First-principles data

HSE06@PBE run on GaAlSb2 (P-4m2), -2% biaxial strain in the (001) plane finished: calculated smallest valence-to-conduction band gap at the same k-point = 1.052 eV
revTPSS run on tetragonal germania finished: calculated smallest valence-to-conduction band gap at the same k-point = 1.820 eV; vs expt.: band gap 4.68 eV (rutile)
r2SCAN0 run on SnSiGe2 (Pmm2), -2% biaxial strain in the (010) plane (remark: doubtful: the step to a band edge, which was taken from another method's bands, may not hold here) finished: calculated smallest valence-to-conduction band gap at the same k-point = 1.264 eV
PBE0 run on Sc3InAl2N6 (P4mm), +1.6% biaxial strain in the (001) plane finished: calculated smallest valence-to-conduction band gap at the same k-point = 2.252 eV
HSE06@PBE run on MgCdS2 (P3m1), on the lattice of MgCdSe2 finished: calculated smallest valence-to-conduction band gap at the same k-point = 2.374 eV
r2SCAN+rVV10 run on AlBN2 (Pmmn) finished: calculated smallest valence-to-conduction band gap at the same k-point = 4.195 eV
HSE06@PBE run on BAlP2 (P-4m2), +4.5% shear strain between [110] and [001] finished: calculated smallest valence-to-conduction band gap at the same k-point = 1.411 eV
hybrid DFT (HSE06) run on Sn5Si7 (P3m1), +1.6% biaxial strain in the (10-10) plane, other dimensions held finished: calculated smallest valence-to-conduction band gap at the same k-point = 0.305 eV
PBE0@PBE run on GeSiS4 (I-4), -1.5% uniaxial strain along [001] finished: calculated smallest valence-to-conduction band gap at the same k-point = 4.367 eV
r2SCAN+rVV10 run on Mo2SSe3 (P3m1) finished: calculated smallest valence-to-conduction band gap at the same k-point = 1.306 eV
DFT (PBE) run on Sb2Te3, sheet, -1.6% uniaxial strain along a shortest lattice vector finished: calculated smallest valence-to-conduction band gap at the same k-point = 0.903 eV
HSE06@PBE run on KAg2AsO4 (I-42m) finished: calculated smallest valence-to-conduction band gap at the same k-point = 2.634 eV
DFT (PBEsol) run on InB3N4 (P-43m) finished: calculated smallest valence-to-conduction band gap at the same k-point = 3.388 eV
TPSS run on Y3Sc4N7 (R-3m), R-3m order with 29% unlike pairs (remark: doubtful: the gap is so narrow that the bands may be crossed or inverted) finished: calculated smallest valence-to-conduction band gap at the same k-point = 0.726 eV
HSE06@PBE run on GeSb2Se2Te2, sheet, +1.5% uniaxial strain along a shortest lattice vector finished: calculated smallest valence-to-conduction band gap at the same k-point = 0.976 eV
DFT (PBEsol) run on NaPF6 (sodium hexafluorophosphate) (Fm-3m) finished: calculated smallest valence-to-conduction band gap at the same k-point = 7.178 eV
PBE+D3 run on SnSSe (P63mc), +0.75% biaxial strain in the (0001) plane finished: calculated smallest valence-to-conduction band gap at the same k-point = 0.863 eV
LAK run on Rb3TaO8 (I-42m) finished: calculated smallest valence-to-conduction band gap at the same k-point = 4.205 eV
optB88-vdW run on cubic PbHfO3 (Pm-3m) finished: calculated smallest valence-to-conduction band gap at the same k-point = 2.518 eV; vs expt.: PbHfO3 (perovskite, Pbam): band gap 3.4 eV (optical measurement)
PBE0 run on LiBiZrTiO6 (Cm) finished: calculated smallest valence-to-conduction band gap at the same k-point = 5.144 eV
hybrid DFT (HSE06) run on zinc-blende ScN (F-43m) finished: calculated smallest valence-to-conduction band gap at the same k-point = 3.658 eV; vs expt.: ScN (rock-salt, Fm-3m): smallest direct gap 2.1 eV
AM05 run on diamond cubic silicon (Fd-3m) finished: calculated smallest valence-to-conduction band gap at the same k-point = 2.495 eV; vs expt.: smallest direct gap 3.35 eV (crystalline silicon, E0' transition)
RPBE run on Ba2Sn (Pnma), +4.5% uniaxial strain along [001] finished: calculated smallest valence-to-conduction band gap at the same k-point = 0.310 eV
hybrid DFT (HSE06) run on Sc3AlN4 (Pm-3m) finished: calculated smallest valence-to-conduction band gap at the same k-point = 1.472 eV